rock-salt ZrC in Fm-3m, (001) surface, 14.1 Å film; PET-OMat-S (machine-learned potential); γ<sub>surf</sub> 1.6 J/m²; vs lab value: ZrC (Fm-3m): mean surface energy = 0.9 J/m²
Sr<sub>2</sub>Pb<sub>2</sub>BiAs<sub>2</sub>Cl<sub>3</sub> in Cm; DFT-LDA (remark: doubtful: it includes the strain energy of another functional's geometry); E<sub>f</sub> -1.1 eV per atom
GePb<sub>2</sub> in I-4m2, neutral germanium vacancy defect, in the lead-rich limit, using a cell of 30 atoms; PET-OMat-S (machine-learned potential); formation enthalpy 0.7 eV
β-Si<sub>3</sub>N<sub>4</sub> in P6<sub>3</sub>/m, (0001) face, thickness t = 4.4 Å; HSE; ionisation energy 6.6 eV
NaLiAg6 in C2/m, neutral Na vacancy, 32-atom cell; GGA-PBE; average DOS within approximately ±0.4 eV of the Fermi level 0.269 states/eV per atom
Ta<sub>2</sub>V in Fmmm, (001) face, thickness t = 13.3 Å; GGA-PBEsol; electron work function 4.9 eV
Nb<sub>3</sub>C<sub>2</sub>I in P-3m1, neutral boron in an interstitial position, pure-element reservoirs, 24-atom supercell; PET-OMat-S (machine-learned potential); formation enthalpy 1.9 eV
CrSBr in Pmmn; LDA+U; largest atomic spin magnetic moment 2.862 μB; vs lab value: ordered moment = 3.09 μB (for Cr, at 1.8 K, by neutron diffraction, on a powder)